Comparing methods with experiment: lattice constant a

PbSb2O6-type MnSb2O6
- calculated, HSE06 hybrid DFT: 5.205 Å
- calculated, r2SCAN meta-GGA: 5.216 Å
- measured: 5.207 Å (298 K, diffraction)

MnPt5As (P4/mmm)
- calculated, DFT (PBEsol): 3.922 Å
- measured: 3.903 Å (anti-CeCoIn5-type tetragonal, XRD)
- measured: 3.931 Å (tetragonal MgPt5As-type, 300 K, single crystal X-ray diffraction)

cubic antiperovskite Na3OI
- calculated, DFT (PBEsol): 4.672 Å
- calculated, DFT (PBE): 4.738 Å
- measured: 4.689 Å (295 K, powder X-ray diffraction)

Sr2Sb (I4/mmm)
- calculated, r2SCAN meta-GGA: 5.051 Å
- measured: 5 Å (X-ray diffraction)
- measured: 5.002 Å (diffraction)

La3CuSnS7 (P63)
- calculated, r2SCAN meta-GGA: 10.34 Å
- calculated, HSE06 hybrid DFT: 10.34 Å
- measured: 10.317 Å (hexagonal)
- measured: 10.27 Å (hexagonal)

skutterudite IrAs3
- calculated, r²SCAN+rVV10: 8.49 Å
- calculated, DFT (PBEsol): 8.484 Å
- calculated, DFT (PBE): 8.584 Å
- calculated, HSE06 hybrid DFT: 8.476 Å
- calculated, DFT-LDA: 8.433 Å
- measured: 8.467 Å
- measured: 8.469 Å (skutterudite, 298 K)

GdIr2 (Fd-3m)
- calculated, DFT-LDA: 7.46 Å
- calculated, DFT (PBE): 7.608 Å
- calculated, HSE06 hybrid DFT: 7.549 Å
- calculated, r2SCAN meta-GGA: 7.565 Å
- calculated, PBE0: 7.552 Å
- measured: 7.55 Å (C15 Cu2Mg type)

C15 ScIr2
- calculated, PBE0: 7.341 Å
- calculated, HSE06 hybrid DFT: 7.339 Å
- calculated, DFT (PBE): 7.403 Å
- calculated, DFT (PBEsol): 7.324 Å
- calculated, r2SCAN meta-GGA: 7.359 Å
- measured: 7.347 Å (C15)

YC (Fm-3m)
- calculated, r2SCAN meta-GGA: 5.087 Å
- measured: 5.11 Å (NaCl type)

NpCuPO (P4/nmm)
- calculated, DFT (PBEsol): 3.718 Å
- measured: 3.773 Å (100 K, diffraction)

elpasolite K2NaScF6
- calculated, DFT (PBEsol): 8.461 Å
- measured: 8.474 Å (298 K, powder X-ray diffraction)
- measured: 8.472 Å (cubic Fm3m elpasolite, X-ray diffraction)

CeMo2CSi2 (P4/mmm)
- calculated, r2SCAN meta-GGA: 4.212 Å
- calculated, DFT (PBEsol): 4.183 Å
- measured: 4.213 Å (tetragonal CeCr2Si2C-type)

rhombohedral Sm
- calculated, r2SCAN meta-GGA: 3.68 Å
- calculated, DFT-LDA: 3.521 Å
- calculated, DFT (PBE): 3.659 Å
- calculated, PBE0: 3.716 Å
- calculated, rVV10: 3.659 Å
- measured: 3.629 Å (hexagonal axes, X-ray diffraction)
- measured: 3.611 Å (rhombohedral)
- measured: 3.621 Å (α-Sm (rhombohedral), 298 K, hexagonal cell)

RbSmO2 (R-3m)
- calculated, DFT (PBEsol): 3.557 Å
- measured: 3.595 Å (diffraction)

ScFeO3 (R3c)
- calculated, DFT (PBEsol): 5.053 Å
- measured: 5.197 Å (powder)

LiIn (Fd-3m)
- calculated, r2SCAN meta-GGA: 6.818 Å
- calculated, PBE0: 6.801 Å
- calculated, DFT (PBE): 6.874 Å
- calculated, HSE06 hybrid DFT: 6.816 Å
- calculated, DFT (PBEsol): 6.778 Å
- measured: 6.786 Å (NaTl type, 300 K)
- measured: 6.797 Å (NaTl type, powder, 300 K, X-ray Guinier diffraction)
- measured: 6.8 Å (B32)